Simulation summary

| Compound | Symmetry | Case | Theory | Remark | Result | experiment |
|---|---|---|---|---|---|---|
| chromium sulfide bromide | Pmmn, #59 | - | LDA | - | net magnetization 1.00 Bohr magnetons per atom | saturation moment per atom 0.9167 μB (orthorhombic layered van der Waals, single crystal, in a saturating field, magnetization) |
| ordered Cd0.6Hg0.2Zn0.2Te | Cm, #8 | - | GGA-PBEsol | - | theoretical smallest direct gap 0.386 eV | - |
| ordered MgSn0.5Ge0.5O3 | R3, #146 | Bi_Sn, 1 in 4 | GGA-PBE | - | total spin magnetic moment of the cell 1 μB; maximum site-projected spin moment 0.165 μB | - |
| ordered MgS0.5Te0.5 | P3m1, #156 | (11-20) facet, 6.4 Å film | GGA-PBEsol | - | γ_surf 0.40 J m-2 | - |
| Na3CuO2 | Ibam, #72 | neutral V_Na (4-fold site), 24-atom cell, from the pure elements | PET-OMat-S (machine-learned potential) | - | ΔE_f 1.31 eV | - |
| MgSnP2 | I-42d, #122 | - | GGA-PBE | - | ρ_calc 3.332 g/cm3; mean nearest-neighbour (NN) spacing 2.547 angstrom; a 5.935 angstrom; cell length c 11.60 angstrom; average distance d_avg from Sn to the 4 nearest atoms 2.543 angstrom | - |
| MoReS4 | Pm, #6 | two-dimensional crystal, 3 layers | PBE+D3(BJ) | - | cleavage energy 0.60 J m-2 | - |
| ordered WS0.25Se1.75 | Cm, #8 | two-dimensional crystal, 1 layer | LDA | doubtful | ionization energy 5.52 eV | - |